- RbRu2O5F (No. 8): r2SCAN+rVV10 largest atomic moment 1.19 μB, magnetisation 0.00 T, lead of parallel spins over the best other order -201 meV per magnetic atom
- Li5Fe2N4 (No. 5): r2SCAN largest atomic moment 3.14 μB, magnetisation 0.11 T, size of the spin polarisation at Fermi level 89 %, lead of parallel spins over the best other order -543 meV per magnetic atom
- VCl3 (No. 148): r2SCAN+rVV10 (remark: the magnetic order is undecided) largest atomic moment 1.72 μB, magnetisation 0.26 T, lead of parallel spins over the best other order 1 meV per magnetic atom
- Cr2CCl2 (No. 164): HSE06+D3 largest atomic moment 2.53 μB, magnetisation 0.00 T
- GdBi2O4I (P4/mmm): r2SCAN+rVV10 largest atomic moment 6.89 μB, magnetisation 0.00 T, lead of parallel spins over the best other order -1 meV per magnetic atom
- Na6MnO4 (No. 186): r2SCAN largest atomic moment 3.81 μB, magnetisation 0.00 T, lead of parallel spins over the best other order -1 meV per magnetic atom
- Sr2NiIr3 (P63/mmc): r2SCAN (remark: the magnetic order is undecided) largest atomic moment 0.60 μB, magnetisation 0.07 T, size of the spin polarisation at Fermi level 18 %, lead of parallel spins over the best other order -0.9 meV per magnetic atom
- Ti2Mn4Pd2Au (No. 139): r2SCAN largest atomic moment 3.95 μB, magnetisation 0.00 T, size of the spin polarisation at Fermi level 0.0 %, lead of parallel spins over the best other order -302 meV per magnetic atom
- Co6Fe3Ge3O16 (P1): r2SCAN largest atomic moment 3.74 μB, magnetisation 0.00 T, lead of parallel spins over the best other order -38.7 meV per magnetic atom
- TiMn2Pt (No. 216): PBE largest atomic moment 3.32 μB, magnetisation 0.82 T, size of the spin polarisation at Fermi level 76 %, lead of parallel spins over the best other order 6 meV per magnetic atom
- NeV2S4 (No. 12): r2SCAN (remark: the magnetic order is undecided) largest atomic moment 1.06 μB, magnetisation 0.14 T, lead of parallel spins over the best other order 0.0 meV per magnetic atom
- Tl2CuCrBr6 (Fm-3m): r2SCAN+U largest atomic moment 3.13 μB, magnetisation 0.00 T, lead of parallel spins over the best other order -20 meV per magnetic atom
- V2PO4N (No. 9): r2SCAN+rVV10 largest atomic moment 1.37 μB, magnetisation 0.00 T, lead of parallel spins over the best other order -64.2 meV per magnetic atom
- Rb2PaF6 (No. 162): r2SCAN (remark: the magnetic order is undecided) largest atomic moment 0.79 μB, magnetisation 0.06 T, lead of parallel spins over the best other order 0.0 meV per magnetic atom
- LiMn2O2F3 (No. 63): r2SCAN+U largest atomic moment 3.33 μB, magnetisation 0.00 T, lead of parallel spins over the best other order -47 meV per magnetic atom
- K2NiCl6 (P4/mmm): r2SCAN+rVV10 largest atomic moment 1.50 μB, magnetisation 0.00 T, lead of parallel spins over the best other order -188 meV per magnetic atom
- SrRuSnF (P4/nmm): r2SCAN (remark: the magnetic order is undecided) largest atomic moment 1.04 μB, magnetisation 0.13 T, size of the spin polarisation at Fermi level 30 %, lead of parallel spins over the best other order 0.0 meV per magnetic atom
- MnHPO3 (R-3): r2SCAN+U largest atomic moment 4.26 μB, magnetisation 0.00 T, lead of parallel spins over the best other order -71 meV per magnetic atom
- Sr4CaPtPb2 (Fmmm): r2SCAN largest atomic moment 0.02 μB, magnetisation 0.02 T, size of the spin polarisation at Fermi level 33 %, lead of parallel spins over the best other order 5 meV per magnetic atom
- SrRuO3 (Imma): r2SCAN largest atomic moment 1.12 μB, magnetisation 0.38 T, size of the spin polarisation at Fermi level 100 %, lead of parallel spins over the best other order 81 meV per magnetic atom [measured: SrRuO3 (Pnma): ordered moment 1.4 μB (for Ru, neutron powder diffraction); SrRuO3 (orthorhombic, Pnma): saturation magnetisation 0.25 T (0 K)]
- CuNiF5 (No. 5): r2SCAN+U largest atomic moment 1.65 μB, magnetisation 0.00 T
- NaCuFe2Se4 (Cm): r2SCAN largest atomic moment 3.41 μB, magnetisation 0.00 T, lead of parallel spins over the best other order -390 meV per magnetic atom
- LuCoSi (No. 62): r2SCAN largest atomic moment 0.84 μB, magnetisation 0.00 T, size of the spin polarisation at Fermi level 0.0 %, lead of parallel spins over the best other order -19 meV per magnetic atom
- Sr4NiO5 (R-3m): r2SCAN+U largest atomic moment 1.70 μB, magnetisation 0.15 T, lead of parallel spins over the best other order 0.0 meV per magnetic atom
- Ba2CuTcO5 (No. 47): r2SCAN+rVV10 largest atomic moment 1.47 μB, magnetisation 0.00 T, size of the spin polarisation at Fermi level 0.0 %, lead of parallel spins over the best other order -268 meV per magnetic atom
- TlFeF4 (P4/mbm): r2SCAN+U largest atomic moment 4.04 μB, magnetisation 0.00 T, lead of parallel spins over the best other order -92 meV per magnetic atom
- ReCoIr6 (P4/nmm): r2SCAN largest atomic moment 2.10 μB, magnetisation 0.00 T, size of the spin polarisation at Fermi level 0.0 %, lead of parallel spins over the best other order -2 meV per magnetic atom
- Na2AgF4 (P21/c): r2SCAN largest atomic moment 0.56 μB, magnetisation 0.00 T, lead of parallel spins over the best other order -1 meV per magnetic atom
- CrSnOsO6 (No. 102): r2SCAN+U largest atomic moment 2.39 μB, magnetisation 0.00 T, lead of parallel spins over the best other order -45 meV per magnetic atom
- Na3Fe4O8 (No. 81): r2SCAN largest atomic moment 3.51 μB, magnetisation 0.06 T, lead of parallel spins over the best other order -360 meV per magnetic atom
- CaMoF3 (No. 221): r2SCAN (remark: the magnetic order is undecided) largest atomic moment 4.15 μB, magnetisation 0.00 T, lead of parallel spins over the best other order -3.6 meV per magnetic atom
- SrLa2FeCrO7 (No. 102): r2SCAN+U largest atomic moment 3.82 μB, magnetisation 0.00 T, lead of parallel spins over the best other order -154.3 meV per magnetic atom